[DFT-PBEsol] trigonal In2Ga4N5As (P3), neutral interstitial gallium (Ga_{i}), 36-site supercell, all Δμ = 0 relative to the elemental phases: ΔE_f = 5.30 eV
[hybrid DFT (HSE06)] tetragonal Fe2B (I4/mcm): near-Fermi-level density of states (DOS, window half-width ≈ 0.2 eV) = 0.215 states/eV per atom, degree of spin polarisation around E_F = -15.36 %, maximum atom-resolved spin moment = 2.706 Bohr magnetons; vs experiment: ordered moment 1.9 μB (tetragonal CuAl2-type, for Fe)
[optB88-vdW] Sc2NiAl4Si2, film with its surfaces parallel to the (001) planes, ≈9-Å-thick layer, indices in the ordered crystal's lattice basis: work function = 3.46 eV
[DFT (r2SCAN)] tetragonal Cs3ReO4 (100) surface (I-42m), t_film = 6.7 Å: calculated band-gap energy = 1.52 eV
[hybrid DFT (HSE06)] cubic IrCuAl2 (Fm-3m), lead substituting for aluminum (PbAl), 1 out of 16 (remark: doubtful): substitution energy = 3.16 eV
[TASK] monoclinic CsMoO3 (110) surface (P2_1/m), t_film = 8.0 Å: maximum atom-resolved spin moment = 1.028 Bohr magnetons
[rev-vdW-DF2] monoclinic WMoO6 (Pm), chlorine substituting for oxygen (ClO) (site 1 of 6), 1 out of 24 (remark: doubtful): calculated largest energy gap near the Fermi level = 1.213 eV
[rev-vdW-DF2] tetragonal TaW (P4/nmm): near-Fermi-level density of states (DOS, window half-width ≈ 0.4 eV) = 0.723 states/eV per atom
[DFT (LDA)] Mg7PTe8 (P1), middle pair (remark: doubtful: a label or description may not fit the structure that was computed): binding energy E_b of the defect pair (negative for attraction) = -1.041 eV
[hybrid DFT (HSE06)] Au2InSn, film with its surfaces parallel to the (100) planes, ~8 Å thick ({11-20} of the parent hexagonal lattice): calculated band-gap energy = 0.00 eV
[optB88-vdW] A15 Nb3In: near-Fermi-level density of states (DOS, window half-width ≈ 0.4 eV) = 1.357 states/eV per atom
[hybrid DFT (HSE06)] Ba4PtP (C2/c), (001) surface, 6.3 Å film: near-Fermi-level density of states (DOS, window half-width ≈ 0.2 eV) = 0.663 states/eV per atom
[mBEEF] tetragonal HfGe2BiO8 (100) surface (I-4m2), t_film = 3.4 Å: near-Fermi-level density of states (DOS, window half-width ≈ 0.2 eV) = 0.138 states/eV per atom
[WC] cubic ZnPb3Si2 (Pn-3m): ΔH_f = 0.40 eV/atom
[DFT (r2SCAN)] ZrNbB2 (C2), Ga substituting for B (9-fold site), 1 in 14: lattice parameter along the a axis = 3.447 Å, lattice parameter b = 9.203 Å, unit cell dimension c = 3.235 Å, doped-site bond distance d_avg, averaged over the 2 nearest neighbours = 2.131 Å, relative change in volume per atom = 2.975 %
[DFT (r2SCAN)] orthorhombic GeSi4O10 (F222), neutral oxygen-site vacancy (VO) (site 1 of 3), 30-atom supercell: calculated largest energy gap near the Fermi level = 4.722 eV, calculated energy separation between the highest filled and lowest empty states = 4.722 eV
[HSE12s] monoclinic AuAlS2 (001) surface (C2/c), t_film = 5.8 Å: calculated band-gap energy = 3.06 eV
[hybrid DFT (HSE06)] tetragonal SrCuPtGe2 (100) surface (I-4m2), t_film = 10.7 Å (remark: doubtful): near-Fermi-level density of states (DOS, window half-width ≈ 0.2 eV) = 0.383 states/eV per atom
[TASK] B3 BeSe: average electron effective mass = 0.34 m₀
[DFT (r2SCAN)] tetragonal Mg3HfZr12 (P4/mmm), neutral zirconium-site vacancy (VZr) (site 4 of 5), 32-atom supercell: average nearest-neighbor outward relaxation at the defect site = -0.007 Å, largest atomic shift in the host crystal = 0.098 Å
[HISS] Pd5SnSe2, manganese substituting for palladium (MnPd) (10-fold site) in a sheet, 1 out of 20: calculated energy separation between the highest filled and lowest empty states = 0.000 eV, maximum atom-resolved spin moment = 4.357 Bohr magnetons
[DFT (r2SCAN)] SrMg2As2 (P-3m1), (11-20) surface, 8.8 Å film: specific surface energy = 0.86 J m-2
[SevenNet-0 (machine-learned potential)] tetragonal Sc4CSn2 (I4/mmm), nitrogen substituting for carbon (NC), 1 out of 5: substitution energy = -2.11 eV
[hybrid DFT (HSE06)] monoclinic Sc6PAs5 (010) surface (C2/m), t_film = 5.7 Å (remark: doubtful: it includes the strain energy of another functional's geometry): specific surface energy = 1.55 J m-2
[hybrid DFT (HSE06)] trigonal Pb6STe5 (10-10) surface (P-3m1), t_film = 11.7 Å: average nearest-neighbor distance ⟨d_NN⟩ = 3.023 Å, z_max − z_min of the slab's atomic positions = 10.74 Å, shortest interatomic distance = 2.785 Å
[DFT (LDA)] TaPd2 (I4/mmm), (001) surface, 4.2 Å film: work function = 5.39 eV
[hybrid DFT (HSE06)] LaCrAs2, film with its surfaces parallel to the (11-20) planes, ≈8-Å-thick layer, indices in the ordered crystal's lattice basis: work function = 3.65 eV
[PET-OMat-S (machine-learned potential)] Cr3C2 (R-3c), V substituting for Cr, 1 in 24: substitution energy = -0.75 eV
[r2SCAN+D3(BJ)] trigonal Zr2O (P312), neutral zirconium-site vacancy (VZr) (site 1 of 2), Zr-rich limit, 36-atom supercell: ΔE_f = 2.71 eV
[HSE03] monoclinic GeSi5 (010) surface (P2_1/m), hydrogen-terminated film, 3.9 Å thick: VBM depth below vacuum = 5.40 eV
[DFT (r2SCAN)] hexagonal V2WB6 (P6/mmm): ΔH_f = -0.54 eV/atom
[SCAN] monoclinic Au2SiO3 (Cc): average electron effective mass = 0.94 m₀